DFT results

Task: estimate the GFN1-xTB (tight binding) result for C1 Ge1 (space group #187) (biaxial ε∥ = -3%, (0001) plane).
Answer: theoretical bandgap 1.41 eV

Task: estimate the HISS+SOC result for C1 Hf1 N3 Zr3 (space group #156).
Answer: theoretical bandgap 0.00 eV

Task: estimate the HSE12+SOC result for As1 Ga1 In2 P2 (space group #8) (in the In₂GaP₂Sb lattice).
Answer: theoretical bandgap 0.90 eV

Q: What does HSE12 give for L12 Ni3Sn (space group Pm-3m) (+3% biaxial strain in the (001) plane, other dimensions held)?
A: The theoretical bandgap is 0.00 eV.
Measurements on unstrained Ni3Sn (P63/mmc) find a band gap of 0 eV (metallic, no gap).

Q: What does TASK give for monoclinic Cu₂GeS₃?
A: The theoretical bandgap is 0.74 eV.
In experiments on it, the band gap is 1.65 eV (powder, 295 K, quantum-efficiency edge).

Task: estimate the GLLB-SC result for ordered Sc₀.₅Al₀.₅N (space group #160) (biaxial ε∥ = +2%, (0001) plane).
Answer: theoretical bandgap 5.39 eV

Q: What does HSE06 give for S3 Sc2 (space group #148) (under 1.5 GPa pressure)?
A: The theoretical bandgap is 2.40 eV.
When S3 Sc2 (Fddd) at ambient pressure is measured, the band gap is 2.8 eV.

Q: What does HSE06 give for Cd1 Pb3 Sn1 Te5 (space group #160)?
A: The theoretical bandgap is 0.59 eV.